First-principles data

compound & space group & measured & theory & remark & V/N [Å³ per atom] \\
\hline
OsAl$_2$ & I4/mmm, No. 139 & - & DFT (LDA) & - & 13.5 \\
ZrSe$_3$ & P2$_1$/m, No. 11 & volume = 23.74 Å³/atom (diffraction) & r²SCAN+D3 & - & 24.0 \\
Dy$_3$Ga$_5$O$_{12}$ & Ia$\bar{3}$d, No. 230 & volume = 11.65 Å³/atom (300 K, diffraction) & HSE06+D3 & - & 11.3 \\
Li2MoO3(TeO3) & P21/c & volume = 12.17 Å³/atom (293 K, diffraction) & vdW-DF-cx & - & 12.1 \\
PdGa & P213 & volume = 14.68 Å³/atom (295 K, diffraction) & PET-OMat (a learned potential that was trained on PBE), at its own relaxed structure and not DFT's & - & 15.3 \\
SrAuSi$_3$ & I4mm, No. 107 & - & HSEsol & - & 18.9 \\
AgPd(IO3)3 & P-1 & volume = 15.61 Å³/atom (173 K, diffraction) & revTPSS & it relaxed far from the starting structure & 16.5 \\
cubic InAs & F$\bar{4}$3m, No. 216 & volume = 27.79 Å³/atom (diffraction) & BLYP & - & 31.5 \\
half-Heusler TiCoSn & - & volume = 17.97 Å³/atom (diffraction) & revPBE+D3 & - & 16.8 \\
B2 LaMg & - & volume = 31.29 Å³/atom (diffraction) & LAK & - & 33.0 \\
hexagonal YSi$_2$ & - & volume = 17.71 Å³/atom (diffraction) & PBE0 & - & 18.8 \\
A-type Pr2O3 & P-3m1 & Pr2O3 (P321): volume = 15.40 Å³/atom (diffraction) & RPBE & - & 16.7 \\